Compound & Space group & System & Theory & Mean atomic volume [Å^3/atom] & observed \\
\hline
C$_3$Si$_5$ & Amm2 & - & PBEsol & 12.4 & - \\
Zn2Hg2S2TeSe & Pm & -1.5% biaxial strain in the (001) plane & PET-OMat-S (machine-learned potential) & 26.3 & - \\
PbHfO$_2$S & P4/mmm & under 2.5 GPa pressure & PBEsol & 16.8 & - \\
HfTiGeSi$_3$ & C2 & +1.2% biaxial strain parallel to (001) & PET-MAD-S 1.6 (machine-learned potential) & 15.8 & - \\
LiZnAuSn & F$\bar{4}$3m & under 4.5 GPa pressure & optB86b-vdW & 16.8 & - \\
Rb2K2Mn3O5 & P-1 & - & PBE+U & 18.7 & - \\
Sc$_5$AlN$_6$ & R32 & - & PET-OMAD-S (machine-learned potential) & 12.6 & - \\
ordered Ga$_{0.5}$Al$_{0.5}$P & P$\bar{4}$m2 & uniaxial strain ε = +1.5% along [100] & WC & 20.5 & - \\
ordered Ge$_{0.625}$Si$_{0.375}$ & P3m1 & under 0.5 GPa pressure & Tersoff (force field) & 21.5 & - \\
zinc selenide & - & -1% biaxial strain parallel to (001) & RPBE+D3 & 22.6 & unstrained ZnSe (F-43m): volume = 22.55 Å³/atom (diffraction) \\
BaEuAl$_8$ & Cmmm & - & PBE & 22.5 & - \\
barium manganite & R3m & +1.5% biaxial strain parallel to (0001) & PET-OMat-S (machine-learned potential) & 14.0 & unstrained BaMnO3 (P63/mmc): volume = 13.54 Å³/atom (diffraction) \\